LMBJ predicts that ZrTiPt2Si2 (P-4m2) (-1.5% (001) biaxial strain) has a calculated band-gap energy of 1.11 eV.
As measured, Cd0.8Zn0.2Te (alloy, F-43m) has a band gap of 1.57 eV (300 K, optical transmission cut-on). LDA predicts that ordered Cd0.8Zn0.2Te (I-4m2) has a calculated band-gap energy of 0.70 eV.